{"formula": "AlIrOsTi", "sg": "F4̄3m", "xc": "r²SCAN", "V/N [Å³ per atom]": 14.0}
{"formula": "ternary skutterudite Ge₃Ir₂Se₃", "sg": "R3̄", "xc": "r²SCAN", "V/N [Å³ per atom]": 19.9}
{"formula": "pyrochlore Gd₂Ge₂O₇", "xc": "r²SCAN", "V/N [Å³ per atom]": 11.4, "measured": "Gd2Ge2O7 (P1): volume = 13.02 Å³/atom (diffraction)"}
{"formula": "Ta₃ScO₆", "sg": "R3̄", "xc": "r²SCAN", "V/N [Å³ per atom]": 13.6}
{"formula": "ordered GaSb₀.₈P₀.₂", "sg": "I4̄", "xc": "r²SCAN", "V/N [Å³ per atom]": 26.8}
{"formula": "WRb₂O₂F₄", "sg": "P1̄", "xc": "r²SCAN", "V/N [Å³ per atom]": 16.8}
{"formula": "Mg2PdH4", "sg": "C2/c", "xc": "r²SCAN", "V/N [Å³ per atom]": 10.9}
{"formula": "NbTlO₂Br₂", "sg": "Amm2", "xc": "r2SCAN+rVV10", "V/N [Å³ per atom]": 23.1}
{"formula": "CoZn₃S₄", "sg": "P4̄3m", "xc": "r²SCAN", "V/N [Å³ per atom]": 19.3}
{"formula": "AlCuAgLiSe₄", "sg": "I4̄", "xc": "r2SCAN+rVV10", "V/N [Å³ per atom]": 22.6}
{"formula": "ScIrO3", "sg": "R3c", "xc": "r²SCAN", "V/N [Å³ per atom]": 11.2}
{"formula": "TaVSb4", "sg": "Cm", "xc": "r²SCAN", "V/N [Å³ per atom]": 21.9}
{"formula": "Tc₅W₂Ge₂", "sg": "I4mm", "xc": "r²SCAN", "V/N [Å³ per atom]": 14.5}
{"formula": "ReBa₂LiN₄", "sg": "P2₁/m", "xc": "r²SCAN", "V/N [Å³ per atom]": 17.3}
{"formula": "Tc₂Zr₂C₃", "sg": "C2/m", "xc": "PBEsol", "V/N [Å³ per atom]": 12.5}
{"formula": "In₅Te₆", "sg": "C2/m", "xc": "r2SCAN+rVV10", "V/N [Å³ per atom]": 30.4}